{"compound": "Ge2SiSn", "space_group": "P3m1", "system": "substitutional Al impurity at the Sn site, 1 in 9", "method": "GGA-PBEsol", "lattice parameter a [Å]": 4.093, "lattice constant c [Å]": 6.797, "average distance from the dopant site to its 4 nearest neighbors [Å]": 2.453, "change in cell volume per atom [%]": -1.096}
{"compound": "GaInTe2", "space_group": "I4/mcm", "method": "GGA-PBEsol", "lattice parameter a [Å]": 8.252, "lattice constant c [Å]": 6.680}
{"compound": "GaSe", "system": "2D form", "method": "GGA-PBE", "lattice parameter a [Å]": 3.824, "thickness d from the bottommost to the topmost atom [Å]": 4.832}
{"compound": "marcasite-type CuSe2", "method": "GGA-PBE", "lattice parameter a [Å]": 5.061, "b-axis lattice constant [Å]": 6.227, "lattice constant c [Å]": 3.814, "density [g/cm³]": 6.121, "nearest-neighbor distance averaged over all atoms [Å]": 2.442, "closest atom–atom distance [Å]": 2.374, "lab value": "a = 5.103, b = 6.292, c = 3.812 Å (diffraction, on the paper's own axes)"}
{"compound": "CoFeNi", "space_group": "Imm2", "method": "DFT-LDA", "lattice parameter a [Å]": 2.406, "b-axis lattice constant [Å]": 3.481, "lattice constant c [Å]": 7.349, "density [g/cm³]": 9.362, "nearest-neighbor distance averaged over all atoms [Å]": 2.406, "closest atom–atom distance [Å]": 2.406}
{"compound": "Si2TaTi", "space_group": "P-6m2", "method": "GGA-PBEsol", "lattice parameter a [Å]": 2.907, "lattice constant c [Å]": 8.265}
{"compound": "CaSr3", "system": "film with its surfaces parallel to the (111) planes, about 14 Å thick", "method": "GGA-PBE", "lattice parameter a [Å]": 8.352, "nearest-neighbor distance averaged over all atoms [Å]": 4.056, "thickness d from the bottommost to the topmost atom [Å]": 10.08}
{"compound": "H2Mg2O3", "space_group": "P-3m1", "method": "r2SCAN+D3(BJ)", "lattice parameter a [Å]": 3.034, "lattice constant c [Å]": 7.216, "density [g/cm³]": 2.846, "nearest-neighbor distance averaged over all atoms [Å]": 1.436, "mean spacing of neighbouring layers [Å]": 7.216}
{"compound": "HfSe4Ta", "space_group": "P-3m1", "method": "r2SCAN+D3(BJ)", "lattice parameter a [Å]": 3.619, "lattice constant c [Å]": 12.44}
{"compound": "MgPbSSe", "space_group": "R3m", "system": "substitutional P impurity at the S site, 1 in 7", "method": "GGA-PBE", "lattice parameter a [Å]": 4.033, "lattice constant c [Å]": 20.22, "average distance from the dopant site to its 3 nearest neighbors [Å]": 2.734, "change in cell volume per atom [%]": -0.496}
{"compound": "Al3Co3TaTi", "space_group": "P-4m2", "method": "GGA-PBEsol", "lattice parameter a [Å]": 3.712, "lattice constant c [Å]": 7.667}
{"compound": "Ir2Pd", "space_group": "I4/mmm", "system": "In substituting for Pd, under -0.8% of biaxial strain in the (001) plane, 20% In", "method": "GGA-PBEsol", "lattice parameter a [Å]": 2.699, "lattice constant c [Å]": 11.87, "average distance from the dopant site to its 12 nearest neighbors [Å]": 2.780, "change in cell volume per atom [%]": 1.891}
{"compound": "O4TaV", "space_group": "Cmmm", "method": "GGA-PBE", "lattice parameter a [Å]": 6.617, "b-axis lattice constant [Å]": 6.742, "lattice constant c [Å]": 3.036}
{"compound": "Ba2Si6Sr", "space_group": "P-1", "system": "substitutional K impurity at the Ba site, 1 in 8", "method": "GGA-PBEsol", "lattice parameter a [Å]": 4.008, "b-axis lattice constant [Å]": 5.182, "lattice constant c [Å]": 10.56, "average distance from the dopant site to its 18 nearest neighbors [Å]": 3.653, "change in cell volume per atom [%]": 0.128}
{"compound": "CuPt-ordered AlInP2", "system": "substitutional Sn impurity at the In site, 1 in 7", "method": "GGA-PBEsol", "lattice parameter a [Å]": 3.994, "lattice constant c [Å]": 19.82, "average distance from the dopant site to its 4 nearest neighbors [Å]": 2.529, "change in cell volume per atom [%]": 0.043}
{"compound": "Ru2Si3WZr3", "space_group": "Amm2", "method": "GGA-PBE", "lattice parameter a [Å]": 3.535, "b-axis lattice constant [Å]": 11.89, "lattice constant c [Å]": 6.969, "density [g/cm³]": 8.436, "nearest-neighbor distance averaged over all atoms [Å]": 2.589, "closest atom–atom distance [Å]": 2.443}
{"compound": "Al9NbTi2", "space_group": "C2/m", "system": "substitutional Sn impurity at the Al site (site 1 of 4), 1 in 18", "method": "r²SCAN", "lattice parameter a [Å]": 13.89, "b-axis lattice constant [Å]": 5.435, "lattice constant c [Å]": 5.102, "average distance from the dopant site to its 12 nearest neighbors [Å]": 2.879, "change in cell volume per atom [%]": 1.896}
{"compound": "hexagonal close-packed Mg", "system": "substitutional Ag impurity, 2.78% Ag", "method": "GGA-PBEsol", "lattice parameter a [Å]": 3.168, "lattice constant c [Å]": 5.093, "average distance from the dopant site to its 12 nearest neighbors [Å]": 3.092, "change in cell volume per atom [%]": -1.580}
{"compound": "HfS4Sn", "space_group": "I-4m2", "method": "r²SCAN", "lattice parameter a [Å]": 4.993, "lattice constant c [Å]": 12.19, "density [g/cm³]": 4.650, "nearest-neighbor distance averaged over all atoms [Å]": 2.512, "average distance d_avg from Hf to the 6 nearest atoms [Å]": 2.534}
{"compound": "Al4SSeTe2", "system": "substitutional I impurity at the S site in a sheet, 1 in 4", "method": "GGA-PBEsol", "lattice parameter a [Å]": 3.903, "b-axis lattice constant [Å]": 6.699, "thickness d from the bottommost to the topmost atom [Å]": 5.157, "average distance from the dopant site to its 3 nearest neighbors [Å]": 2.892, "relative change in area per atom [%]": 2.162}
{"compound": "alpha-OSn", "space_group": "P4/nmm", "method": "PBE+D3(BJ)", "lattice parameter a [Å]": 3.835, "lattice constant c [Å]": 4.731, "density [g/cm³]": 6.431, "nearest-neighbor distance averaged over all atoms [Å]": 2.241, "mean spacing of neighbouring layers [Å]": 4.731, "lab value": "a = 3.802, c = 4.836 Å (tetragonal), density = 6.446 g/cm³ (tetragonal, 273 K)"}
{"compound": "Ge2STe", "space_group": "Cm", "system": "Al substituting for Ge (site 1 of 2), 1 in 18", "method": "GGA-PBEsol", "lattice parameter a [Å]": 7.211, "b-axis lattice constant [Å]": 3.971, "lattice constant c [Å]": 6.802, "average distance from the dopant site to its 6 nearest neighbors [Å]": 2.702, "change in cell volume per atom [%]": -0.666}
{"compound": "PtPdSe2S2", "space_group": "P-1", "method": "rev-vdW-DF2", "lattice parameter a [Å]": 5.600, "b-axis lattice constant [Å]": 5.706, "lattice constant c [Å]": 7.939}
{"compound": "gamma-In2Se3", "space_group": "P6_1", "method": "GGA-PBEsol", "lattice parameter a [Å]": 7.149, "lattice constant c [Å]": 19.43, "lab value": "a = 7.11, c = 19.3 Å (hexagonal)"}
{"compound": "CaCu4Ge4La", "space_group": "C2/m", "method": "GGA-PBE", "lattice parameter a [Å]": 11.10, "b-axis lattice constant [Å]": 4.204, "lattice constant c [Å]": 8.383, "density [g/cm³]": 6.626, "nearest-neighbor distance averaged over all atoms [Å]": 2.611, "β (conventional cell) [degrees]": 112.0}
{"compound": "PdSeTe", "space_group": "C2/m", "method": "GGA-PBE", "lattice parameter a [Å]": 12.00, "b-axis lattice constant [Å]": 3.953, "lattice constant c [Å]": 6.862, "density [g/cm³]": 7.606, "nearest-neighbor distance averaged over all atoms [Å]": 2.609, "β (conventional cell) [degrees]": 122.9}
{"compound": "VCoNiSi3", "space_group": "R3m", "method": "r²SCAN", "lattice parameter a [Å]": 3.781, "lattice constant c [Å]": 37.64}
{"compound": "C54 Si2Ti", "method": "GGA-PBEsol", "lattice parameter a [Å]": 4.764, "b-axis lattice constant [Å]": 8.187, "lattice constant c [Å]": 8.518, "density [g/cm³]": 4.160, "nearest-neighbor distance averaged over all atoms [Å]": 2.527, "closest atom–atom distance [Å]": 2.520, "lab value": "a = 4.8, b = 8.268, c = 8.552 Å (diffraction, on the paper's own axes), density = 4 g/cm³ (300 K)"}
{"compound": "D022 Al3Nb", "method": "GGA-PBEsol", "lattice parameter a [Å]": 3.824, "lattice constant c [Å]": 8.569, "lab value": "a = 3.845, c = 8.601 Å (D0_22)"}
{"compound": "C5Mo2NbW2", "space_group": "P3m1", "system": "substitutional Ti impurity at the W site (site 2 of 2), 1 in 8", "method": "r²SCAN", "lattice parameter a [Å]": 2.940, "lattice constant c [Å]": 14.17, "average distance from the dopant site to its 6 nearest neighbors [Å]": 2.222, "change in cell volume per atom [%]": 0.104}
{"compound": "BiS3Sb", "space_group": "Cm", "system": "substitutional Hf impurity at the Bi site (3-fold site), 1 in 6", "method": "PBE+D3(BJ)", "lattice parameter a [Å]": 14.41, "b-axis lattice constant [Å]": 3.881, "lattice constant c [Å]": 8.554, "average distance from the dopant site to its 3 nearest neighbors [Å]": 2.443, "change in cell volume per atom [%]": -1.557}
{"compound": "CNbTi", "space_group": "P3m1", "system": "substitutional Zr impurity at the Nb site, 1 in 9", "method": "GGA-PBE", "lattice parameter a [Å]": 3.097, "lattice constant c [Å]": 4.961, "average distance from the dopant site to its 3 nearest neighbors [Å]": 2.263, "change in cell volume per atom [%]": 1.259}